Calculated properties

TASK predicts that Hg1 Pb1 Se2 (P3m1, No. 156) has a hole eff. mass (directional harmonic avg.) of 0.675 m₀.

PET-OMat-S (machine-learned potential) gives ordered PdIn0.5Al1.5 (Fmm2, No. 42) a ΔHf of -0.46 eV per atom.

In the lab, unstrained InN (P63mc) shows a volume of 15.39 Å³/atom (diffraction). GFN1-xTB (tight binding) gives B1 indium nitride (-1.6% uniaxial strain parallel to [001]) a mean atomic volume of 14.2 Å^3/atom.

MACE-MPA-0 (machine-learned potential) predicts that Ga2ZnSnO6 (P-6m2) has a frequency of the lowest Γ-point optical mode (negative values denote imaginary frequencies) of -48.98 1/cm.

Experiment gives TaGe2 (phase not stated) at ambient pressure a band gap of 0 eV (metallic, no gap). DFT (PBE) gives TaGe2 (I4/mmm) (at 3 GPa) a theoretical band gap of 0.00 eV.

r2SCAN meta-GGA gives Ba1 Na1 Nb1 O6 Ti1 (F-43m, No. 216) (remark: doubtful) a hole eff. mass (directional harmonic avg.) of 1.432 m₀.

DFT (PBEsol) gives Cu1 Ga1 O8 W2 (P2, No. 3) (under +0.75% shear between [001] and [010]) an average nearest-neighbor distance of 1.890 Å, a distance from copper to the closest atom in its first coordination shell of 2.039 Å and a distance from copper to the furthest atom in its first coordination sphere of 2.192 Å.

DFT (PBEsol) gives a nanosheet of O2 Sn1 Zn1 a ΔHf of -1.14 eV per atom.

PBE+D3(BJ) gives BiVTe4 (P-6m2) an a of 3.611 Å, a lattice parameter c of 14.26 Å, a mass per unit volume of 7.942 g cm⁻³ and an average nearest-neighbor distance of 2.924 Å.

EAM (force field) predicts that Pt1 W3 (Pm-3m, No. 221) has a mean atomic volume of 17.3 Å^3/atom.

HSE06@PBE gives Ga3AlPAs3 (Amm2) (+0.8% uniaxial strain along [010]) a theoretical band gap of 1.39 eV.

DFT (PBEsol) predicts that Nb1 O6 Rb2 Sb1 (Fm-3m, No. 225) has a frequency of the lowest Γ-point optical mode (negative values denote imaginary frequencies) of 142.8 1/cm, a mean electronic dielectric constant ε∞ of 5.166, a n∞ (orientational average) of 2.273 and a birefringence (ne − no) of 0.000.

As measured, unstrained GaSe (P63/mmc) has a smallest direct gap of 1.97 eV (powder, diffuse reflectance). vdW-DF-cx gives β-gallium selenide (P6_3/mmc, No. 194) ((0001) biaxial strain, ε∥ = +1.6%, ε⊥ = 0) a theoretical minimum direct band gap of 0.502 eV.

DFT-LDA predicts that B2 Fe3 Ni1 (Fmm2, No. 42) ((001) biaxial strain, ε∥ = +2%, ε⊥ = 0) has a D(E) averaged from about 0.2 eV below to about 0.2 eV above EF of 1.006 states/eV per atom, a spin polarization near EF of -23.86 %, a largest on-site spin moment of 1.736 μB, an E_strain of 11.16 meV/atom and an avg. in-plane stress (+ = tension) of 10.31 GPa.

DFT (PBE) gives Al1 O4 Pt2 (Fd-3m, No. 227) (keeping the Ni2AlO4 lattice) (remark: doubtful) a D(E) averaged from about 0.4 eV below to about 0.4 eV above EF of 0.794 states/eV per atom.

DFT-LDA predicts that AsI3 (R-3) (+2% uniaxial strain along [1-100]) (remark: doubtful) has a hole eff. mass (directional harmonic avg.) of 1.883 m₀.

rev-vdW-DF2 gives Ge4 N8 Pb1 Si1 (C2/m, No. 12) an average electron effective mass of 0.15 m₀.

Experiment gives unstrained Cs2PtCl6 (Fm-3m) an optical gap of 2.16 eV (powder). HSEsol predicts that Cs2PtCl6 (cesium hexachloroplatinate) (Fm-3m, No. 225) (-0.75% uniaxial strain parallel to [001]) has a theoretical band gap of 3.42 eV.

rVV10 gives VFeP2S6 (C2) a total magnetic moment per atom of 0.10 μB per atom.

Measurements on unstrained Cu1 In1 O8 W2 (C2/c) find a volume of 11.68 Å³/atom (diffraction). DFT (PBEsol) gives Cu1 In1 O8 W2 (P2, No. 3) (-2% uniaxial strain parallel to [001]) a mean atomic volume of 11.4 Å^3/atom.

DFT (PBEsol) predicts that Al1 C2 V1 (P3m1, No. 156) (+1% uniaxial strain parallel to [0001]) (remark: doubtful: the average over energy may be far from the value at the Fermi level itself, and can even change the other way) has a D(E) averaged from about 0.4 eV below to about 0.4 eV above EF of 0.355 states/eV per atom and a spin polarization near EF of 8.96 %.

PET-OMat-S (machine-learned potential) predicts that ordered Zr0.5Ti0.5Pb (Pmma, No. 51) has a mean atomic volume of 23.0 Å^3/atom.

r2SCAN+D3(BJ) predicts that Ga3AlSb4 (R3m) (+1% uniaxial strain along [0001]) has an E_strain of 0.819 meV/atom and a stress along the uniaxial loading direction (positive for tension) of 1.008 GPa.

vdW-DF-cx predicts that Cu3 Ni1 (Cmmm, No. 65) (at 1.5 gigapascals) has a D(E) averaged from about 0.2 eV below to about 0.2 eV above EF of 0.505 states/eV per atom and an average band velocity magnitude at EF of 5.525 10⁵ m/s.